Measurements on unstrained LaS (Fm-3m) find a resistivity of 25 μΩ cm (295 K). DFT-r2SCAN predicts that NaCl-type LaS (ε_biax = -1% in the (001) plane) has a phonon-limited resistivity at 300 K of 17.0 μΩ cm. When MoC (hexagonal) at ambient pressure is measured, the resistivity is 50 μΩ cm. DFT-r2SCAN predicts that γ-MoC (P = 20 GPa) has a phonon-limited resistivity at 300 K of 6.7 μΩ cm. Measurements on TiC (Fm-3m) find a resistivity of 60 μΩ cm (NaCl type). DFT-r2SCAN gives B1 TiC a phonon-limited resistivity at 300 K of 11.8 μΩ cm. DFT-PBEsol gives trigonal Al3AgCo (P3m1) (at the lattice parameters of CoCuAl3) a phonon-limited resistivity at 300 K of 6.0 μΩ cm.